Calculated properties

When AlPO4 [P21] is calculated with PBE, the shortest Al nearest-neighbour distance is 1.743 Å and the first-shell Al bond distance (max.) is 1.757 Å.
We ran MACE-MPA-0+D3(BJ) (machine-learned potential) on Mg2TiGeO6 [R3] and found that its E_f is -2.76 eV atom⁻¹.
We ran HSE03 on K₅NaTe₃ [P6̄2m, #189] and found that its theoretical band gap is 1.61 eV.
We ran PBEsol on Cd₂S₃Se₂Zn₃ [R3m, #160] (-3% [0001] uniaxial strain) and found that its theoretical minimum vertical band gap is 1.274 eV.
When Co₄NiRh [Cm, #8] is calculated with PBE, the magnetic moment per atom is 1.35 μ_B/atom.
When W3GeSi5 [Fmm2] is calculated with SevenNet-0 (machine-learned potential), the atomic volume is 14.0 Å3/atom.
We ran revPBE on Fe₃NPd [Pm3̄m, #221] (constrained to the Fe₃NiN lattice) and found that its theoretical band gap is 0.00 eV.
When Ba₂BiO₆Ta [Pmm2, #25] (constrained to the Pb₂BiTaO₆ lattice) is calculated with r²SCAN+rVV10 (remark: doubtful), the direction-averaged hole mass mh (harmonic mean) is 1.109 m₀.
We ran SevenNet-0 (machine-learned potential) on NaCl-type GdS (+1.5% (112̄0) biaxial strain) and found that its strain energy is 3.807 meV per atom and its ⟨σ∥⟩ (tension positive) is 1.825 GPa.
We ran PBE on O₈Ta₃V [P2/m, #10] (+2% (001) biaxial strain) (remark: doubtful) and found that its strain energy is 6.653 meV per atom.
We ran SevenNet-l3i5 (machine-learned potential) on rutile GeO2 [P42/mnm] and found that its total energy with respect to the Ima2 structure is -10.25 meV per atom.
We ran rev-vdW-DF2 on Mo₃ReS₅Se₃ [P3m1, #156] (uniaxial [112̄0] strain of +2.4%, laterally clamped) and found that its density of states within about 0.4 eV of the Fermi energy is 0.305 states/eV per atom, its strain energy is 5.180 meV per atom and its applied uniaxial stress (σ > 0 for tension) is 3.556 GPa.
In the lab, unstrained O2Ti (anatase, I41/amd) shows a hole mass of 0.8 m_e (298 K). When brookite (O₂Ti) (+1% (001) biaxial strain) is calculated with RPBE, the direction-averaged hole mass mh (harmonic mean) is 1.542 m₀.
We ran MACE-MPA-0 (machine-learned potential) on HgZn4S4Se [R3m] and found that its elastic stiffness c44 is 22.80 GPa.
When an ultrathin sheet of MoO₃ (ε_biax = -1.6% in plane) is calculated with HSE06, the ionization potential (IP) is 9.46 eV.
As measured, unstrained HgS (F-43m) has a volume of 25.05 Å³/atom (diffraction). When HgS [P6₃mc, #186] (+1.5% (0001) biaxial strain) is calculated with WC, the atomic volume is 26.4 Å3/atom.